Computed values

- tetravanadium heptoxide in P-1, No. 2: HSE06 maximum atomic magnetic moment μ_max 1.48 μ_B, magnetization 0.00 T, E(lowest non-FM order) − E(FM) -3 meV per magnetic atom
- GdTaO4 in P2/c: r²SCAN maximum atomic magnetic moment μ_max 6.87 μ_B, magnetization 0.00 T, E(lowest non-FM order) − E(FM) -1 meV per magnetic atom; vs measured: GdTaO4 (C2/c): saturation moment per atom 1.147 μB (powder, saturating magnetisation at 2 K and 9 T)